{"formula": "copper (Cu)", "sg": "C2/m, monoclinic", "case": "substitutional Fe atom (site 1 of 2), on 1 of 27 sublattice sites", "xc": "r2SCAN+rVV10", "density of states within about 0.4 eV of the Fermi level [states/eV per atom]": 0.337, "spin polarisation near the Fermi level [%]": -19.33, "net spin moment of the cell [μB]": 2.84, "largest spin moment on one atom [μB]": 2.984}
{"formula": "lacunar spinel GaNb4S8", "case": "neutral missing S atom (4-fold site), 26-atom cell, μ_i = μ_i(pure element)", "xc": "LDA", "remark": "doubtful: it includes the strain energy of another functional's geometry", "defect formation energy [eV]": 3.57}
{"formula": "H2CuSe2O6", "sg": "P21/c, monoclinic", "case": "Cu-site Ag, on 1 of 4 sublattice sites", "xc": "r2SCAN", "remark": "not the ground state", "largest spin moment on one atom [μB]": 0.700}
{"formula": "Ti7Mn2", "sg": "C2/m", "case": "(001) surface, 17.9 Å film", "xc": "HSE06", "work function [eV]": 3.65}
{"formula": "CaYPt2", "sg": "Amm2", "xc": "optB88-vdW", "density of states within about 0.2 eV of the Fermi level [states/eV per atom]": 0.445, "mean Fermi velocity [10⁵ m/s]": 5.132}
{"formula": "RbCuC2", "sg": "P42/mmc", "case": "N substituting for C, 1 in 16", "xc": "SevenNet-l3i5 (machine-learned potential)", "substitution energy [eV]": -2.04}
{"formula": "ZrMo3S5Te3", "sg": "P3m1", "case": "neutral S interstitial, 36-atom cell, from the pure elements", "xc": "MACE-MPA-0 (machine-learned potential)", "remark": "doubtful: it includes the strain energy of another functional's geometry", "defect formation energy [eV]": 0.21}
{"formula": "high-pressure uranyl oxide", "case": "(100)-oriented surface, 13.0 Å thick", "measured": "bulk UO3 (Pm-3m): band gap = 2.17 eV (experimental value quoted from Idriss)", "xc": "HSE06", "calculated band gap [eV]": 3.68}
{"formula": "WTaC", "sg": "P-3m1, trigonal", "case": "neutral missing C atom (next to 6 Ta), 48-atom supercell", "xc": "HSE06", "density of states within about 0.4 eV of the Fermi level [states/eV per atom]": 0.338}
{"formula": "Cu2AgMg3", "sg": "P4/mmm, tetragonal", "case": "(110)-oriented surface, 8.8 Å thick", "xc": "r2SCAN", "remark": "doubtful", "density of states within about 0.2 eV of the Fermi level [states/eV per atom]": 0.377}
{"formula": "SnTi2PbO6", "sg": "Amm2, orthorhombic", "case": "Ti-site Zr, on 1 of 8 sublattice sites", "xc": "revTPSS", "calculated widest gap near the Fermi level [eV]": 1.504, "calculated gap between filled and empty levels [eV]": 1.504}
{"formula": "NiFe2Mn", "sg": "P3m1, trigonal", "xc": "PBEsol", "elastic constant C12 [GPa]": 196.7, "elastic constant C13 [GPa]": 122.9, "elastic constant C33 [GPa]": 486.4, "elastic constant C44 [GPa]": 127.0, "largest spin moment on one atom [μB]": 1.126, "Poisson's ratio (Hill average)": 0.267}
{"formula": "In2CuCa", "sg": "Cmcm, orthorhombic", "case": "(010)-oriented surface, 16.0 Å thick", "xc": "LDA", "work function [eV]": 2.81}
{"formula": "β-cobalt(II) pyroarsenate", "measured": "Co2As2O7 (P-1): volume = 11.81 Å³/atom (295 K, diffraction)", "xc": "HSE06", "volume [Å³ per atom]": 12.0}
{"formula": "Y5Si3", "sg": "P63/mcm", "case": "Bi substituting for Si, 1 in 12", "xc": "HSE06", "density of states within about 0.4 eV of the Fermi level [states/eV per atom]": 0.448}
{"formula": "Ca2TeCl2", "sg": "P-3m1, trigonal", "case": "Te-site Br, on 1 of 6 sublattice sites", "xc": "HLE17", "largest spin moment on one atom [μB]": 0.059}
{"formula": "ZrSc6S8", "sg": "Fm-3m, cubic", "case": "neutral missing Sc atom, 30-atom cell, μ_i = μ_i(pure element)", "xc": "r2SCAN+SOC", "remark": "doubtful: it includes the strain energy of another functional's geometry", "defect formation energy [eV]": 1.74}
{"formula": "In3Ga5Se6S2", "sg": "Pm", "case": "Si substituting for Ga (site 4 of 5), 1 in 10", "xc": "LDA", "calculated widest gap near the Fermi level [eV]": 0.222, "calculated gap between filled and empty levels [eV]": 0.000}
{"formula": "Ge11Si", "sg": "C2, monoclinic", "case": "neutral missing Ge atom (site 4 of 6), silicon-rich, 48 atoms/cell", "xc": "vdW-DF3-opt1", "remark": "doubtful: it includes the strain energy of another functional's geometry", "defect formation energy [eV]": 1.98}
{"formula": "MgAs2", "sg": "I4122, tetragonal", "xc": "HSEsol", "calculated widest gap near the Fermi level [eV]": 1.412, "calculated gap between filled and empty levels [eV]": 1.412}
{"formula": "MoTiSeTe3", "sg": "C2/m, monoclinic", "case": "sheet, 1 ML", "xc": "LDA", "remark": "doubtful", "work function [eV]": 5.31}
{"formula": "Sc3S4", "sg": "Cmmm, orthorhombic", "xc": "PBEsol", "bulk modulus [GPa]": 79}
{"formula": "PtSnS3Te", "sg": "Cm, monoclinic", "case": "neutral missing S atom (site 3 of 6), 24-atom supercell", "xc": "r2SCAN", "density of states within about 0.4 eV of the Fermi level [states/eV per atom]": 0.138}
{"formula": "Sc5HfN4", "case": "(100) film, about 13 Å thick (on the ordered crystal's own axes)", "xc": "LDA", "work function [eV]": 2.31}